compound; symmetry; case; measured; method; remark; highest optical phonon frequency at Γ [cm⁻¹]
Hg1 Pb2 Te3; Immm, #71; -; -; DFT-LDA; without LO-TO splitting; 109
Ge7 Si1; P-43m, #215; -; -; PET-OMAD-S (machine-learned potential); without LO-TO splitting; 370
anatase titanium dioxide; I41/amd, #141; -; highest zone-centre phonon = 639 cm⁻¹ (anatase, powder, Raman); PET-OMat-S (machine-learned potential); without LO-TO splitting; 604
Al2O3 (alumina); R3m, #160; -3% biaxial strain in (0001), no Poisson relaxation; unstrained Al2O3 (corundum, R-3c): highest zone-centre phonon = 751 cm⁻¹ (ceramic, Raman backscattering); DFT (PBE); without LO-TO splitting; 948